Computed values

- hexagonal diiron phosphide: HSE06 hybrid DFT incompressibility 111 GPa [experiment: bulk modulus 165 GPa (powder)]